BiSCl [P3m1] was studied in rVV10, where its E_f equals -0.81 eV per atom. Experiment gives BiSCl (Pnma) a formation enthalpy of -208 kJ/mol (give or take 0.023, at 298 K, from decomposition pressures). Within DFT-r2SCAN, orthorhombic In5Ge [Cmmm] is found to have an E_f of 0.11 eV per atom. Within DFT-r2SCAN, triclinic Ta8MnMo [P-1] is found to have a crystallographic density D_x of 15.57 g/cm³, an average nearest-neighbor distance of 2.716 angstrom, an a of 5.418 angstrom, a b-axis lattice constant of 5.423 angstrom, a cell length c of 6.348 angstrom and an average distance from Mo to its 8 nearest neighbors of 2.736 angstrom. Within DFT-r2SCAN, Ni2In3 [P-3m1] (+2% biaxial strain in the (11-20) plane) is found to have an atomic volume of 18.0 Å3/atom. Measurements on unstrained Ni2In3 (P-3m1) find a volume of 17.65 Å³/atom (diffraction). Within MS1, monoclinic Rb4H4TeS3 [Cm] (remark: doubtful: it includes the strain energy of another functional's geometry) is found to have an E_f of -0.66 eV per atom. tetragonal LaPtSi3 [I4mm] (same cell size and shape as LaPtGe3) was studied in PET-OMAD-S (machine-learned potential) (remark: without LO-TO splitting), where its highest optical phonon frequency at Γ equals 325 cm^-1. Within DFT-HSE06, cubic BaPt4Al [F-43m] is found to have a softest optical mode frequency at q = 0 (negative if unstable) of -72.38 cm^-1. tetragonal Ag8Al [I4/mmm] was studied in DFT-PBEsol, where its softest optical mode frequency at q = 0 (negative if unstable) equals 83.16 cm^-1. NbNiPt [C2/c] was studied in DFT-r2SCAN, where its incompressibility equals 237 GPa. TaAg [C2/m] was studied in PET-OMat-S (machine-learned potential), where its atomic volume equals 17.6 Å3/atom. Within GAM, trigonal Sc2InAl3N6 [P-3m1] (ε_biax = +0.8% in the (0001) plane) is found to have an energy relative to the unstrained structure of 1.686 meV per atom and an average in-plane normal stress (+ tensile, − compressive) of 3.787 GPa. Within RPA@r2SCAN, rhombohedral Ti2CS [R3m] is found to have an E_f of -1.35 eV per atom. orthorhombic AgBiSnS4 [Imma] was studied in PET-OMAD-S (machine-learned potential), where its atomic volume equals 23.8 Å3/atom. Within OFR2, cubic CaHfIrAl [F-43m] is found to have an atomic volume of 17.6 Å3/atom. Within DFT-HSE06, WTa2Mo3 [Cmm2] (remark: without LO-TO splitting) is found to have a highest optical phonon frequency at Γ of 257 cm^-1. Within DFT-PBEsol, stannite Cu2ZnSiTe4 [I-42m] (ε_biax = +1.2% in the (100) plane) is found to have an atomic volume of 26.2 Å3/atom. Within DFT-PBEsol, α-VIr [Cmmm] (-0.5% uniaxial strain along [100]) is found to have an atomic volume of 13.3 Å3/atom. In experiments on unstrained VIr (Cmmm), the volume is 13.67 Å³/atom (diffraction). Within DFT (LDA), monoclinic tin monosulfide [P21/m] is found to have an atomic volume of 22.4 Å3/atom. In experiments on SnS (Pnma), the volume is 24.54 Å³/atom (diffraction). monoclinic Sc2AlN3 [C2/m] was studied in DFT-r2SCAN, where its crystallographic density D_x equals 4.222 g/cm³, its average nearest-neighbor distance equals 2.114 angstrom, its a equals 10.24 angstrom, its b-axis lattice constant equals 3.095 angstrom, its cell length c equals 8.707 angstrom and its conventional-cell β equals 115.1 °. Within HSE03, Ti3AlC [Pm-3m] (+2.4% biaxial strain in the (001) plane, other dimensions held) is found to have a calculated band gap E_g of 0.00 eV. orthorhombic discandium carbide [Pnnm] was studied in optB86b-vdW, where its E_f equals -0.46 eV per atom. Within PET-OMat-S (machine-learned potential), Cd4MgZnSe5Te [Cm] (-1% biaxial strain in the (001) plane) is found to have a softest optical mode frequency at q = 0 (negative if unstable) of 34.65 cm^-1. c-hafnium(IV) nitride was studied in DFT-r2SCAN, where its atomic volume equals 10.7 Å3/atom. Experimentally, Hf3N4 (I-43d) has a volume of 10.75 Å³/atom (diffraction). monoclinic InGaAl2N4 [C2/m] (2.5 GPa) was studied in DD-RSH-CAM, where its calculated min. direct gap equals 3.979 eV.